W<sub>2</sub>MoO<sub>9</sub> (tungsten molybdenum oxide) (space group P-3m1) by DFT (PBEsol) (remark: doubtful: the gap is so narrow that the bands may be inverted) → hole mass (harmonic mean over directions) 1.682 m_e
MnRh<sub>2</sub>O<sub>4</sub> (manganese rhodium oxide) (space group Fd-3m) by r2SCAN meta-GGA (remark: not the ground state; doubtful: it includes the strain energy of another functional's geometry) → energy of formation -1.24 eV per atom
C15 Cr<sub>2</sub>Nb by DFT (PBEsol) → lattice constant a 6.868 Å [experimental value: a = 6.991 Å (polycrystal, powder X-ray diffraction)]
SnS2 (space group I-42d), (110) surface, 15.2 Å film by HSE06@PBE → calculated smallest direct gap 2.486 eV [experimental value: bulk SnS2 (CdI2 type (C6), P-3m1): smallest direct gap = 2.88 eV (direct transition, optical absorption)]
HfGeO<sub>4</sub> (space group C2/c), neutral germanium vacancy, simulation box of 24 atoms by r2SCAN meta-GGA → net spin moment of the cell 4 μB, largest spin moment on one atom 0.692 μB
Mn-Fe-Ni compound MnFeNi (space group P3m1) by DFT (PBEsol) → energy of formation 0.01 eV per atom
TiNbC<sub>2</sub> (titanium niobium carbide) (space group P4/mmm) by DFT (PBEsol) → density of states within about 0.2 eV of the Fermi level 0.317 states/eV per atom, mean Fermi velocity 6.282 10⁵ m/s
ScVC2 (space group R-3m), (11-20) surface, 7.7 Å film by DFT (PBE) → mean distance to the nearest neighbour 2.057 Å, distance between the film's outermost nuclei 6.288 Å, shortest distance between two atoms 1.917 Å
Sc5InN6 (space group Cmmm), neutral N vacancy (site 4 of 4), 24-atom cell, from the pure elements by r2SCAN meta-GGA (remark: doubtful: it includes the strain energy of another functional's geometry) → defect formation energy 2.60 eV
AlSb (aluminum antimonide) by LAK → volume 30.8 Å³ per atom [experimental value: volume = 28.86 Å³/atom (diffraction)]
TiIrSi<sub>2</sub> (titanium iridium silicide) (space group P2<sub>1</sub>/m), (001) slab, 12.0 Å thick film by PET-OMat-S (machine-learned potential) → surface energy 1.83 J/m²
hexagonal ZnSe(11-20) surface, 8.1 Å thick film by PBEsol+D3(BJ) → electron affinity 3.74 eV [experimental value: ZnSe (F-43m): electron affinity = 3.9 eV]